Formula  Symmetry  Case  Theory  Remark  Average volume per atom [A^3/atom]  experiment
PrAg2In  Fm-3m  -  SevenNet-l3i5 (machine-learned potential)  not the ground state  23.3  volume = 22.13 Å³/atom (diffraction)
C12H6S6  C2/c  -  r²SCAN+D3(BJ)  -  13.7  -
ZrTiNi2Au2Al2  P3m1  -  MS-PBEl  -  15.8  -
Cs2Hg2S3  C2/m  -  HSE06 hybrid DFT  -  32.7  -
MoTaS2Te2  P-6m2  -  rev-vdW-DF2  -  22.0  -
Fe-Ir compound Fe5Ir  Cmmm  -  PET-OMat-S (machine-learned potential)  -  12.4  -
SrSiV2O8  P-3m1  -  r2SCAN meta-GGA  -  13.4  -
V-Sn-Pb compound V6SnPb  Pm-3  -  DFT-LDA  -  14.6  -
In-Zn compound In7Zn5  Pmm2  -  GGA-PBEsol  -  20.9  -
Rb2K2Zn2SiGe  Cm  Cm configuration, 67% heteroatomic pairs  GGA-PBEsol  -  31.7  -
Fe-Pd compound FePd3  I4/mmm  -  GGA-PBEsol  -  14.0  -
SrB2PtO6  R-3  -  DFT-LDA  -  11.1  -
TaNb6  I4/mmm  -  r2SCAN meta-GGA  -  18.0  -
Y4HfGe3O14  R-3m  -  GGA-PBEsol  -  11.5  -
Ge2Bi2Te5  Cm  (100) biaxial strain, ε = +0.8%  MACE-MPA-0 (machine-learned potential)  -  34.1  -
Hf3B2N  P-3m1  +1.2% strain applied along the [0001] axis  HSE06 hybrid DFT  -  13.2  -
lithium aluminum selenide LiAlSe2  R3m  -  vdW-DF-cx  -  23.3  -
Al4PBiSb2  I-42m  -  MACE-MPA-0 (machine-learned potential)  -  28.0  -
Co5Ni2Si2Ge2  P3m1  -  r2SCAN meta-GGA  -  11.7  -
Co  Pm-3n  -  r2SCAN meta-GGA  -  10.9  Co (Fm-3m): volume = 11.17 Å³/atom (diffraction)
barium lead selenide BaPb4Se5  Immm  -  GGA-PBEsol  -  29.7  -
PbGe2Br6  C2/m  -  r2SCAN meta-GGA  -  47.0  -
C6Al2Cl10N2S4  P-1  external pressure of 4.5 GPa  PET-MAD-S 1.6+D3(BJ) (machine-learned potential)  -  17.8  C6Al2Cl10N2S4 (P-1) at ambient pressure: volume = 22.63 Å³/atom (293 K, diffraction)
In3AuAl3Ge2  P-62m  +2.4% biaxial strain in the (10-10) plane  r2SCAN meta-GGA  -  20.5  -